Q: What does LDA give for rhombohedral YSc$_3$Al$_3$N$_7$ (R3m)?
A: The volume is 10.1 Å³ per atom.

Task: estimate the CHGNet 0.3.0 (machine-learned potential) result for rhombohedral CdZnSi$_2$O$_6$ (R3).
Answer: volume 10.7 Å³ per atom

Q: What does PET-OMat-S (machine-learned potential) give for orthorhombic Ag$_3$CuIn$_4$ (Pmm2)?
A: The volume is 20.8 Å³ per atom.

Q: What does SevenNet-0+D3(BJ) (machine-learned potential) give for tetragonal LaZnSbO (P4/nmm)?
A: The volume is 20.8 Å³ per atom.

Task: estimate the GGA-PBEsol result for orthorhombic Ti$_2$CSi (Pmc2$_1$).
Answer: volume 11.6 Å³ per atom

Task: estimate the GGA-PBE result for monoclinic GeHf$_2$O$_6$ (C2).
Answer: volume 21.1 Å³ per atom

Task: estimate the r2SCAN+D3(BJ)-ATM result for hexagonal Ca$_3$Ag$_3$PAs$_2$ (P$\bar{6}$) ((0001) plane strained biaxially by -1.2%).
Answer: volume 20.2 Å³ per atom

Experimentally, GeO2 (P42/mnm) at ambient pressure has a volume of 9.22 Å³/atom (diffraction).
Q: What does PET-OMat-S (machine-learned potential) give for rutile GeO$_2$ (P4$_2$/mnm) (P = 7.5 GPa)?
A: The volume is 9.4 Å³ per atom.

Task: estimate the GGA-PBE result for orthorhombic LaTiNO$_2$ (Pmma) (P = 15 GPa).
Answer: volume 11.6 Å³ per atom

Q: What does GGA-PBEsol give for orthorhombic MnFe$_2$ (Cmme) ((100) plane strained biaxially by +2.4%)?
A: The volume is 11.0 Å³ per atom.

Q: What does RPBE give for monoclinic Sc$_3$Al$_2$N$_5$ (C2/m)?
A: The volume is 10.6 Å³ per atom.

Task: estimate the GFN1-xTB (tight binding) result for CuAu-I AlGaAs$_2$.
Answer: volume 22.8 Å³ per atom

When LuAu3Al7 (R-3c) is measured, the volume is 17.52 Å³/atom (diffraction).
Q: What does MACE-MPA-0 (machine-learned potential) give for LuAu3Al7 (R-3c)?
A: The volume is 17.9 Å³ per atom.

Q: What does PET-OMat-S (machine-learned potential) give for tetragonal Sr$_2$FeOsO$_6$ (P4/mmm) (ordered, space group P4/mmm, 33% unlike pairs)?
A: The volume is 12.5 Å³ per atom.

When CuInW2O8 (C2/c) is measured, the volume is 11.68 Å³/atom (diffraction).
Q: What does GGA-PBE give for CuInW2O8 (P2)?
A: The volume is 12.1 Å³ per atom.

Task: estimate the PET-MAD-S 1.6 (machine-learned potential) result for cubic SiC$_7$ (P$\bar{4}$3m) ((001) plane strained biaxially by +2%).
Answer: volume 7.1 Å³ per atom

Q: What does GGA-PBEsol give for trigonal GeSiCSn (P3m1) ((0001) plane strained biaxially by -1%)?
A: The volume is 18.0 Å³ per atom.

Task: estimate the r2SCAN+rVV10 result for rhombohedral Sn$_2$Sb$_2$Te$_5$ (R3m) ((0001) plane strained biaxially by +1%).
Answer: volume 33.4 Å³ per atom

Task: estimate the optB88-vdW result for hexagonal InGaSe$_2$ (P6$_3$mc).
Answer: volume 28.3 Å³ per atom

Task: estimate the MACE-MPA-0 (machine-learned potential) result for orthorhombic Fe$_3$NiSi$_8$ (Pmmm).
Answer: volume 13.2 Å³ per atom

Task: estimate the GGA-PBEsol result for tetragonal PbZnSTe (P4/mmm) (P = 1 GPa).
Answer: volume 24.4 Å³ per atom

Q: What does PET-MAD-S 1.6 (machine-learned potential) give for rhombohedral Ru$_4$Pb$_3$Si (R3)?
A: The volume is 17.8 Å³ per atom.

When unstrained Cd3Se3O10 (P21) is measured, the volume is 14.24 Å³/atom (293 K, diffraction).
Q: What does GGA-PBEsol give for monoclinic Cd$_3$Se$_3$O$_{10}$ (P2$_1$) ((010) plane strained biaxially by -1.5%)?
A: The volume is 14.1 Å³ per atom.

Task: estimate the SevenNet-0 (machine-learned potential) result for orthorhombic ZrTi$_2$TaVN$_5$ (Imm2) (uniaxial [001] strain of -4.5%).
Answer: volume 10.2 Å³ per atom